Calculated properties

formula  space group  functional  result  experiment
wolframite-type NiMoO4  P2/c  r²SCAN  calculated Eg (direct) 1.83 eV  band gap 1.7 eV (polycrystal, 295 K, optical reflectance edge)
BiBrCdO2  I4mm  r2SCAN+rVV10  V/N 19 A^3/atom  -